r²SCAN predicts that Na6MnS4 in #186 has a density of 2.22 g/cm^3, a decomposition energy (negative if stable) of -2 meV atom⁻¹ and a cohesive energy of 3.23 eV/atom.
GGA-PBEsol gives ZrTi2Si6 in #63 (compare: mixture) a PBEsol equilibrium volume of 14.73 Å³/atom and a PBEsol formation energy of -0.685 eV/atom.
r²SCAN gives LuPdAl in P-62m a N(E_F) divided by the mean N(E) on the fuller side of 1.17 and an average electronic DOS on the fuller side of E_F of 0.49 per eV per atom.
r²SCAN predicts that SmMo2Al4 in #139 (remark: 4f levels left out) has a calculated band gap of 0.0 eV.
HSE predicts that hexagonal CsVCl3 in P63/mmc has a cell volume per atom of 29 Å³/atom. Experimentally, CsVCl3 (P63/mmc) has a volume of 27.28 Å³/atom (diffraction).
r²SCAN gives Na2PdH6 in #136 a cell volume per atom of 12 Å³/atom.
r2SCAN+rVV10 gives BaAg2Ge2 in #139 a magnetic moment of 0.0 μB/atom.
r²SCAN gives tetragonal cobalt(II) selenide in #129 a maximum local magnetic moment of 1.80 μ_B, a J_s of 0.00 T, a magnitude of the spin polarization at the Fermi level of 0.0 % and an energy by which FM order is favored over the best competing order of -73 meV per magnetic atom.
GGA-PBE gives iron monoboride in #63 a maximum local magnetic moment of 1.28 μ_B, a J_s of 0.00 T, a magnitude of the spin polarization at the Fermi level of 0.0 % and an energy by which FM order is favored over the best competing order of -1.4 meV per magnetic atom. Measurements on FeB (FeB type, Pnma) find a saturation moment per atom of 0.56 μB (bulk magnetic measurements). Measurements on FeB (Pnma) find an ordered moment of 1.1 μB (for Fe, 4 K, magnetisation).
HSE predicts that manganese(III) chloride in #148 has a calculated band gap of 1.1 eV.
r2SCAN+U predicts that sodium hexafluorochromate(III) in #163 (remark: the magnetic order is undecided) has a magnetic moment of 0.3 μB/atom.
optB86b-vdW predicts that cotunnite-type stannous chloride in #62 has a calculated band gap of 3.1 eV. Experiment gives it a band gap of 3.9 eV.